DFT results

crystal  symmetry  case  functional  result  experiment
monoclinic lead tetrachloride  C2/c  -  HSE06+D3(BJ)  calculated direct gap E$_g$,dir 3.194 eV  -
Cd5HgTe6  P3m1  -  HSE  calculated direct gap E$_g$,dir 1.071 eV; hole eff. mass (directional harmonic avg.) 0.225 m₀  -
cubic TiRhAs (titanium rhodium arsenide)  F$\bar{4}$3m  -  HSE  calculated direct gap E$_g$,dir 2.370 eV  -
RbNaO  F-43m  -  HSE  calculated direct gap E$_g$,dir 3.136 eV; median of the optical transition energies 8.673 eV  -
hexagonal tin monosulfide  P6$_3$mc  on the lattice of SnSe  r2SCAN+rVV10  calculated direct gap E$_g$,dir 0.794 eV  unstrained SnS (alpha-SnS, orthorhombic Pnma): smallest direct gap = 1.3 eV (single crystal, 300 K, spectroscopic ellipsometry)
monoclinic ordered GeS$_{1.5}$Se$_{0.5}$  Pm  on the lattice of Hf2S3Se  HSE  calculated direct gap E$_g$,dir 1.150 eV  -
orthorhombic Bi$_4$CaSr$_3$K$_2$Rb$_2$  Fmm2  -  GGA-PBEsol  calculated direct gap E$_g$,dir 0.743 eV  -
SnSiO4  Cmmm  -3% biaxial strain in the (001) plane  GW (G0W0 from r2SCAN)  calculated direct gap E$_g$,dir 5.285 eV  -
rhombohedral RbSnP (rubidium tin phosphide)  R3m  -  evGW0@PBEsol  calculated direct gap E$_g$,dir 1.139 eV  -
hexagonal GaTe  P63/mmc  +5.4% shear strain between [11-20] and [1-100]  HSE06+D3(BJ)  calculated direct gap E$_g$,dir 1.453 eV; energy difference ΔE with respect to the unstrained lattice 8.627 meV per atom; shear stress σ$_s$ 1.818 GPa  GaTe (P63/mmc): smallest direct gap = 1.45 eV (film, optical transmission)
BCT-zinc oxide  -  -  HISS+SOC  calculated direct gap E$_g$,dir 3.405 eV  ZnO (P63mc): band gap = 3.3 eV (298 K)
AlBP2  R3m  -  HSE  calculated direct gap E$_g$,dir 2.384 eV  -